First-principles data

CuFePt₂F₁₂ [P1̄], -2.25% [100] uniaxial strain | DFT (PBEsol) | net magnetic moment μ: 0.31 μB/atom
Fe₂PtNi [Pmm2] | r2SCAN meta-GGA | net magnetic moment μ: 1.74 μB/atom
FePd [R3̄m] | DFT (PBE) | net magnetic moment μ: 1.61 μB/atom [expt.: Fe0.5Pd0.5 (alloy, Fm-3m): saturation moment per atom = 1.586 μB]
SrInCoO₄ [P6̄] | PBE+U | net magnetic moment μ: 0.19 μB/atom